DFT results

At the PET-OMat-S (machine-learned potential) level, trigonal Sn3Cu3Pd4Ni2 (#156) shows a ΔE_f of -0.23 eV atom⁻¹.
At the MGGAC level, UCoP2 (P4/nmm) (+1% uniaxial strain along [001]) shows a total magnetic moment per atom of 0.62 μB per atom.
According to DFT (PBEsol), cubic Ru3HfC (#221) (+0.8% biaxial strain in the (110) plane) has an average DOS within approximately ±0.2 eV of the Fermi level of 0.287 states/eV per atom, a total energy per atom referenced to zero strain of 2.908 meV atom⁻¹ and an average of the two in-plane principal stresses (tension taken as positive) of 4.521 GPa.
According to DFT (r2SCAN), hexagonal InHf2N (#194) has a unit-cell parameter a of 3.228 Å, a unit cell dimension c of 14.75 Å, a ρ of 12.12 g/cm3 and a mean nearest-neighbour distance of 2.449 Å. Experimentally, it has c = 14.74 Å (Cr2AlC type).
According to SCAN+rVV10, tetragonal Ir3MoTi2Hf2 (#119) (+1% biaxial strain in the (001) plane) (remark: doubtful: the average over energy may be far from the value at the Fermi level itself, and can even change the other way) has an average DOS within approximately ±0.2 eV of the Fermi level of 0.412 states/eV per atom.
According to DFT (PBEsol), vacancy-ordered double perovskite Cs2SnCl6 (Fm-3m) has a volume per atom of 30.6 Å³/atom. When Cs2SnCl6 (Fm-3m) is measured, the volume is 30.78 Å³/atom (diffraction).
According to BEEF-vdW, monoclinic Ge6Si5C3 (#8) (remark: doubtful: it includes the strain energy of another functional's geometry) has a ΔE_f of 0.34 eV atom⁻¹.
According to DFT (r2SCAN), rhombohedral LiScO2 (lithium scandate) (#166) has a directional harmonic mean hole mass ⟨1/m_h*⟩⁻¹ of 1.175 m_e.